Computed values

According to RPBE, the (0001) facet of Rh2GaSn2 (No. 164) has an adsorption energy of C by RPBE of 3.71 eV, an adsorption energy of CH3 by RPBE of 0.91 eV and an adsorption energy of C less that of CH3 by RPBE of 2.80 eV. According to r²SCAN, HfTi4Te4 (No. 87) has a volume of 22.1 Å³/atom. At the PBE level, OsRh3 (No. 166) shows a formation energy of 0.02 eV/atom. According to r2SCAN+rVV10, Tl3SbO4 (P2/c) has a formation energy of -1.09 eV/atom. According to r²SCAN, AcIr3B2 (No. 63) has a computed band gap of 0.00 eV. According to HSE06, BaBiO2I (No. 63) has a computed least direct gap of 4.28 eV. According to r²SCAN, EuOs2P2 (No. 139) (face: (0 0 1)) has a flatness of the equilibrium shape of 2.01, an elongation of the equilibrium shape of 1 and a share of the equilibrium shape on {001} of 19 %. According to our DFT code (PBEsol), HfO2: monoclinic HfO2 with 1 Mg and 1 O added, in charge state +2, structure 762896 has an energy from the start of 0.23 eV. According to r2SCAN+rVV10, LuRu2Si2 (No. 139) has a formation energy of -0.93 eV/atom. According to r²SCAN, defect chalcopyrite HgGa2Se4 has a computed band gap of 1.40 eV. Experimentally, it has a band gap of 1.95 eV (defect chalcopyrite, 298 K). According to VASP (PBEsol), GaP doped to 10^19.2 cm⁻³ with carbon and heat-treated at 375 °C following growth at 1000 °C in 10^−1.5 bar of hydrogen with the anion chemical potential a fraction 0.8 of the way from the anion-poor to the anion-rich limit has a log10 of the holes per cm³ of 19.19, an acceptor level of 0.0392 eV and a supersaturation of 1.43 eV. According to HSE (33% exact exchange) with PBEsol spin-orbit shift, CuI with 20% CuBr, doped with 10^16.5 cm⁻³ Li, grown at 240 °C with anion share 0.81 has an acceptor level of 0.167 eV. According to our DFT code (PBEsol), Si: the Si(001) surface with 1 Cl, 1 Ge and 3 H added, structure 1fb5ae has an energy from the start of -3.48 eV. According to HSE06, PbInCl7 (No. 12) has a computed band gap of 2.55 eV. At the r²SCAN level, PaAl4 (No. 65) shows a density of 5.94 g/cm³, an energy above competing phases of 59 meV/atom, a cohesive energy of 4.32 eV/atom and a states at Fermi level of 0.95 per eV per atom. According to r²SCAN, Na2SnS3 (No. 15) has a density of 3.44 g/cm³ and a cohesive energy of 3.34 eV/atom. Measurements on Na2SnS3 (α (low-temperature), monoclinic, C2/c) find a density of 3.43 g/cm³ (calculated from X-ray cell). At the r²SCAN level, the (103) surface of RaNi2As2 (I4/mmm) (no spin) shows a work function of 3.43 eV. At the r2SCAN+rVV10 level, cubic CsSnCl3 (No. 221) shows a density of 3.53 g/cm³, an energy above competing phases of 27 meV/atom and a cohesive energy of 3.33 eV/atom. In experiments on CsSnCl3 (monoclinic, P21/c), the density is 3.46 g/cm³ (single crystal, X-ray density). At the r²SCAN level, rock-salt PbTe (No. 225) shows a volume of 34.9 Å³/atom. In the lab, it shows a volume of 33.60 Å³/atom (diffraction). At the r²SCAN level, TbAsS (No. 62) shows a mean surface energy of the equilibrium shape of 0.73 J/m², a share of the equilibrium shape on its main form of face of 51 %, a flatness of the equilibrium shape of 1.21, an elongation of the equilibrium shape of 1.09, a sphericity of the equilibrium shape of 0.90 and a formation energy of a 5 nm particle of -1.691 eV per atom. At the r2SCAN+rVV10 level, the (20-23) facet of BaCuBi (No. 194) shows a surface energy of 0.80 J/m2. At the HSE (33% exact exchange) level, AlN doped to 10^16.7 cm⁻³ with magnesium, grown at 1400 °C in 10^−2 bar of hydrogen with the anion chemical potential a fraction 0.9 of the way from the anion-poor to the anion-rich limit, and subsequently annealed at 800 °C (remark: hydrogen from H2 or its compound with the anion, whichever gives it the lower chemical potential) shows an acceptor level of 0.908 eV. According to r2SCAN+rVV10, the (101) surface of AcPtSn (Pnma) has a surface energy of 0.94 J/m2. According to r²SCAN, LiSiBO4 (No. 20) has a magnetic moment of 0.00 μB/atom.